- K3SmGa3B12S12I in P6322: HSEsol (remark: 4f levels left out) theoretical E_g (direct) 3.40 eV [expt.: optical gap 2.35 eV (diffuse reflectance)]
- orthorhombic K₂O₂ in Cmce, on the r2SCAN structure: AFQMC cohesion energy 3.00 eV/atom
- orthorhombic LaGaO₃ in Pnma: r2SCAN+D4, under hydrostatic pressure incompressibility 182 GPa [expt.: bulk modulus 165 GPa (second-order Birch-Murnaghan fit to published V-P data)]
- corundum-type V₂O₃: optB86b-vdW longitudinal sound speed 8.20 km s⁻¹, transverse sound velocity v_t 4.36 km s⁻¹, θ_Debye 675 K [expt.: longitudinal speed of sound 7.517 km/s (α-Al2O3 type (trigonal), single crystal, 273 K, Hill average, ultrasonic pulse), transverse speed of sound 4.058 km/s (α-Al2O3 type (trigonal), single crystal, 273 K, Hill average, ultrasonic pulse), Debye temperature 580 K]
- xenotime-type ScPO₄: r2SCAN+D4 frequency of the highest optical mode at Γ with LO–TO splitting 1210 cm-1
- Eu3In2P4 in Pnnm: rVV10 lattice parameter along the a axis 6.544 Å, b lattice parameter 16.059 Å, c lattice constant 4.338 Å [expt.: a = 6.699, b = 16.097, c = 4.271 Å (90 K, diffraction, on the paper's own axes)]
- hexagonal Ti₃SiC₂ in P6₃/mmc: revTPSS enthalpy of formation -0.96 eV/atom
- tetragonal Li₂B₄O₇ in I4₁cd: B3LYP volume per atom 9.5 Å³/atom [expt.: volume 8.89 Å³/atom (diffraction)]
- cubic UN in Fm3̄m: r2SCAN+rVV10 (remark: in its own antiferromagnetic order) magnetization M 0.00 μ_B/atom
- monoclinic TaCl₃ in C2/m: optB88-vdW lattice parameter along the a axis 6.175 Å, b lattice parameter 9.866 Å, c lattice constant 6.368 Å, angle β between lattice vectors a and c 106.50 degrees
- antifluorite Mg2Ge in Fm-3m: B3LYP theoretical E_g (direct) 2.03 eV [expt.: smallest direct gap 1.64 eV]
- paraguanajuatite (Bi₂Se₃): revPBE (remark: it relaxed far from the starting structure) volume per atom 39.9 Å³/atom [expt.: volume 28.38 Å³/atom (diffraction)]
- Sr2SnSe5 in P21212, on the r2SCAN+rVV10 structure: G0W0 from r2SCAN theoretical bandgap 2.06 eV
- tetragonal WB: HSE06+D3 elastic stiffness coefficient c33 697 GPa, elastic stiffness coefficient c44 278 GPa, elastic stiffness coefficient c66 312 GPa
- hexagonal TaSi₂: SCAN lattice parameter along the a axis 4.765 Å, c lattice constant 6.527 Å [expt.: a = 4.784 Å (hexagonal)]
- NiPS3 in C2/m: rVV10 (remark: in its own antiferromagnetic order) magnetization M 0.00 μ_B/atom
- hexagonal PtPb in P6₃/mmc: BLYP lattice parameter along the a axis 4.522 Å, c lattice constant 5.679 Å [expt.: a = 4.26, c = 5.47 Å (powder X-ray diffraction)]
- monoclinic Ga₂S₃ in Cc: PBE+D3 (remark: without LO-TO splitting) highest optical phonon frequency at Γ 391 cm-1 [expt.: highest zone-centre phonon 407 cm⁻¹ (powder, Raman scattering)]
- η-AuSn₄ in Ccce: PBE0 volume per atom 25.4 Å³/atom [expt.: AuSn4 (Aea2): volume 24.84 Å³/atom (diffraction)]
- monoclinic CrF₂ in P2₁/c: HSE06+D3 (remark: D3 may have made this false) volume per atom 12.8 Å³/atom [expt.: volume 12.96 Å³/atom (diffraction)]
- B2 TiCo: HSE06+D3 volume per atom 13.0 Å³/atom
- rock-salt YS: DFT (r2SCAN) elastic stiffness coefficient c33 243 GPa, elastic stiffness coefficient c44 26.5 GPa, elastic stiffness coefficient c66 26.5 GPa [expt.: C44 30 GPa]
- HgF in I4/mmm: rev-vdW-DF2 volume per atom 19.0 Å³/atom [expt.: volume 18.25 Å³/atom (diffraction)]
- theta-CuAl₂: BEEF-vdW aggregate shear modulus 37.5 GPa, orientation-averaged Young's modulus 99.6 GPa, ν (polycrystalline) 0.329, elastic stiffness coefficient c11 168 GPa, elastic stiffness coefficient c12 67.7 GPa, elastic stiffness coefficient c13 54.3 GPa [expt.: shear modulus 41.4 GPa (4.2 K, ultrasonic pulse-echo), Young's modulus 109.9 GPa (theta phase, 4.2 K, pulse-echo-overlap ultrasound), Poisson's ratio 0.34]
- trigonal RbFeMo₂O₈ in P3̄m1: PBE+D3 (remark: D3 may have made this false; the highest polar mode's) ω_TO(Γ) 929 cm-1
- hcp Re in P6₃/mmc: RPBE longitudinal sound speed 5.33 km s⁻¹, transverse sound velocity v_t 2.88 km s⁻¹, θ_Debye 386 K [expt.: longitudinal speed of sound 5360 m/s (hcp, 293 K), transverse speed of sound 2930 m/s (hcp), Debye temperature 430 K (hcp)]
- ZrAu2 in I4/mmm: DFT-PBE volume per atom 19.1 Å³/atom
- orthorhombic NiB in Cmcm: revTPSS volume per atom 7.8 Å³/atom [expt.: volume 8.02 Å³/atom (diffraction)]
- B2 YMg in Pm-3m: r2SCAN0 incompressibility 46 GPa [expt.: bulk modulus 42 GPa (Voigt average from measured stiffnesses)]
- tetragonal CeC₂ in I4/mmm: revTPSS spin moment of cerium 0.00 μ_B [expt.: ordered moment 1.74 μB (for Ce, 5 K, neutron powder diffraction)]
- α-MnS: r2SCAN0 spin moment of manganese 4.49 μ_B [expt.: ordered moment 5 μB (α, for Mn, 4.2 K)]
- Heusler Co2FeGe in Fm-3m: r2SCAN+D4 magnetization M 1.50 μ_B/atom [expt.: saturation moment per atom 1.525 μB (polycrystal, magnetometry)]